When ScAgCuIn (F-43m) is calculated with OFR2, the near-Fermi-level density of states (DOS, window half-width ≈ 0.2 eV) is 0.379 states/eV per atom and the average electron speed at the Fermi level is 6.271 10⁵ m/s.
When LaPdSn (P-6m2) is calculated with MACE-MPA-0 (machine-learned potential), the K_0 is 66 GPa.
We ran DFT (r2SCAN) on InAl3B2As6 (P3m1) and found that its calculated band gap is 0.00 eV.
When SrCa3Li2 (P4mm) is calculated with PBEsol+SOC, the near-Fermi-level density of states (DOS, window half-width ≈ 0.2 eV) is 1.041 states/eV per atom.
When galena (PbS) (Fm-3m) (sheared by +4.5% between the [110] and [001] axes) is calculated with rVV10, the calculated band gap is 0.18 eV. As measured, unstrained PbS (Fm-3m) has a band gap of 0.41 eV (powder, diffuse reflectance).
We ran hybrid DFT (HSE06) on TaW5 (Cmmm) (-2.4% uniaxial strain along [001]) (remark: without LO-TO splitting) and found that its ω_max(Γ) is 235 cm⁻¹.
When NbZrW (Imma) is calculated with PET-MAD-S 1.6 (machine-learned potential), the volume is 19.4 Å³ per atom.
We ran DFT (PBEsol) on SnHg4Se5 (I-4) and found that its formation energy is -0.18 eV per atom.